DFT results

- Ag6PO5Br (F-43m): vdW-DF volume 18.2 Å³/atom
- I6 In2 Zr1 (#148): DFT-PBEsol computed smallest direct gap 1.435 eV
- Cd2TaN3 (C2/m): mBJ computed band gap 2.09 eV
- O6 Sn1 V2 (#162), spin-polarized, FM: WC (remark: doubtful: it includes the strain energy of another functional's geometry) formation energy -2.15 eV/atom
- In4GaN5 (I-4): DFT (r2SCAN) computed band gap 0.19 eV [expt.: Ga0.2In0.8N (alloy, P63mc): band gap = 0.98 eV (film, 10 K, photoluminescence)]
- C1 Ca2 Ni6 Sn1 (#166), under biaxial strain of +1.2% in the (0001) plane: DFT-PBEsol energy relative to the unstrained cell 2.247 meV/atom, mean in-plane stress, positive in tension 1.909 GPa
- Cu1 F6 Ru1 (#163), cell parameters taken from RuAgF6: BEEF-vdW largest spin moment on one atom 1.915 μB
- Mg2ZrMoN4 (P2/m): DFT (r2SCAN) volume 10.6 Å³/atom
- Ti6C (P-31m): DFT-PBEsol density of states within about 0.2 eV of the Fermi level 0.946 states/eV per atom, shear modulus (Hill average) 69.68 GPa, Young's modulus (Hill average) 177.7 GPa, elastic constant C11 231.9 GPa, elastic constant C12 77.50 GPa, elastic constant C13 82.66 GPa
- Ba7Sb3N2 (I4/mmm): DFT (r2SCAN) density 5.292 g/cm³, mean distance to the nearest neighbour 2.996 Å, lattice constant a 5.377 Å, lattice constant c 29.41 Å, mean distance from the Sb site to its first shell of neighbours 3.781 Å
- Pb2 S2 Se3 Zn3 (#44): WC formation energy -0.50 eV/atom
- Ag1 Au3 In3 Sb2 (#21): DFT (r2SCAN) density 9.877 g/cm³, mean distance to the nearest neighbour 2.834 Å, lattice constant a 6.558 Å, lattice constant b 19.66 Å, lattice constant c 6.710 Å